Simulation summary

compound & space group & case & functional & remark & result & observed \\
\hline
GeSi4C5 & P3m1 & -0.5% biaxial strain in the (0001) plane & GFN1-xTB (tight binding) & - & effective mass of electrons 0.53 m_0 & - \\
cubic CsPbCl3 & - & - & PBE & - & orientationally averaged effective hole mass (harmonic average) 0.217 m_0 & - \\
TiHfNb3Ru5 & Pm & - & PBEsol & - & DOS near EF (about ±0.2 eV) 0.687 states/eV per atom & - \\
orthorhombic perovskite SrZrO3 & Pnma & +1.5% biaxial strain in the (001) plane & rigid-ion Morse (force field) & - & strain energy per atom 5.564 meV/atom; average in-plane stress (tensile positive) 4.220 GPa & - \\
SnGeTe2 & C2 & - & RPBE & doubtful: so small a gap may close between the k-points & calculated bandgap energy 0.02 eV & - \\
RuPdNi2Si4 & Pm & - & SevenNet-0 (machine-learned potential) & - & arithmetic mean of the Voigt and Reuss shear moduli 46.49 GPa; VRH Young's modulus 127.2 GPa & - \\
YNi2B2C & I4/mmm & - & PBE & - & V/N 10.9 A^3/atom & - \\
CsLaBi2O7 & P4/mmm & - & SevenNet-l3i5 (machine-learned potential) & - & bulk modulus B0 58 GPa & - \\
CoNiSi4 & R-3m & +3% uniaxial strain along [0001] & rev-vdW-DF2 & - & calculated bandgap energy 0.00 eV & - \\
Y2FeAlO6 & P4/mmm & at 12 GPa & PBE+U & - & net magnetic moment μ 0.48 μ_B/atom & - \\
wurtzite ZnS & - & -1% biaxial strain in the (0001) plane & PET-OMat-S (machine-learned potential) & - & V/N 19.9 A^3/atom & unstrained ZnS (P63mc): volume = 19.81 Å³/atom (diffraction) \\
K2MnCoF6 & P4/mmm & +0.8% uniaxial strain along [100] & LDA & not the ground state & DOS near EF (about ±0.2 eV) 0.554 states/eV per atom; spin polarization around the Fermi energy -70.51 %; highest spin moment of any atom 4.413 μ_B & - \\
YLuO3 & P21/m & - & MACE-MPA-0+D3(BJ) (machine-learned potential) & without LO-TO splitting & highest Γ-point phonon frequency 583 cm^-1 & - \\
alpha-Ga2O3 & R-3c & -1% biaxial strain in the (0001) plane & HSE06@PBE & - & calculated direct band gap 4.747 eV & unstrained Ga2O3 (corundum, R-3c): smallest direct gap = 5.32 eV \\
HfZrCN & R3m & - & PBE & - & calculated bandgap energy 0.00 eV & - \\
Al2SeS & P3m1 & at 4.5 GPa & PET-OMAD-S+D3(BJ) (machine-learned potential) & - & V/N 20.0 A^3/atom & - \\
Ru4Ge3Si & R3 & - & PBE & - & unit cell dimension a 6.899 Å; length of lattice vector c 8.330 Å; mass density 9.435 g/cm3; average nearest-neighbor distance ⟨dNN⟩ 2.442 Å & - \\
CdHgSTe & Pmm2 & +1% biaxial strain in the (001) plane & PBE+D4 & - & V/N 30.4 A^3/atom & - \\
romarchite (SnO) & - & - & PBE+D3(BJ) & - & DOS near EF (about ±0.2 eV) 0.036 states/eV per atom; total-energy difference E − E_Cmc21 -123.6 meV/atom & - \\
Ga4Al2P3As3 & Pm & - & PBEsol & without LO-TO splitting & highest Γ-point phonon frequency 419 cm^-1 & - \\
ZrSnO4 & Pnc2 & - & r²SCAN & - & V/N 12.2 A^3/atom & - \\
2H-SiC & - & -1.5% biaxial strain in the (0001) plane & non-SCC DFTB (tight binding) & - & wavenumber of the lowest-lying optical phonon at the Brillouin zone centre (negative if imaginary) 277.6 cm^-1 & - \\
rocksalt PbS & - & - & revPBE & - & V/N 28.2 A^3/atom & volume = 26.15 Å³/atom (diffraction) \\
SnSiO4 & I-4m2 & - & LDA & - & elastic stiffness constant C13 154.3 GPa; elastic stiffness constant C33 299.3 GPa; elastic stiffness constant C44 65.87 GPa; Poisson's ratio (Hill) 0.339; speed of sound (longitudinal, polycrystalline) 7.463 km/s; transverse sound velocity vt of the polycrystalline aggregate 3.681 km/s & - \\
HfZr3C3N & R3m & +1.6% biaxial strain in the (0001) plane & r²SCAN & - & (0001) out-of-plane strain -0.784 % & - \\
ZrSi3O8 & C222 & - & PBEsol & - & ΔEf -2.79 eV/atom & - \\
Al3PAs2 & Imm2 & -1% uniaxial strain along [100] & GFN1-xTB (tight binding) & - & strain energy per atom 0.599 meV/atom; uniaxial stress (+ tensile, − compressive) -0.906 GPa & - \\
ReSSe & P63mc & at 1 GPa & r2SCAN+D3(BJ) & - & DOS near EF (about ±0.2 eV) 0.889 states/eV per atom & - \\
TiWC & P3m1 & at 5 GPa & r²SCAN & - & calculated bandgap energy 0.00 eV & - \\
TaW & Cmmm & -3% uniaxial strain along [100] & PET-OMAD-S (machine-learned potential) & - & strain energy per atom 9.182 meV/atom; uniaxial stress (+ tensile, − compressive) -6.292 GPa & - \\
Ta3VO10 & Pm & +1.6% biaxial strain in the (001) plane, other dimensions held & PBE & - & calculated direct band gap 1.442 eV & - \\
PdPtSi2 & P21/m & -1.5% uniaxial strain along [010], other dimensions held & PBEsol & - & average nearest-neighbor distance ⟨dNN⟩ 2.422 Å; shortest Pt nearest-neighbour distance 2.428 Å; largest Pt–ligand distance in the first coordination shell 2.897 Å & - \\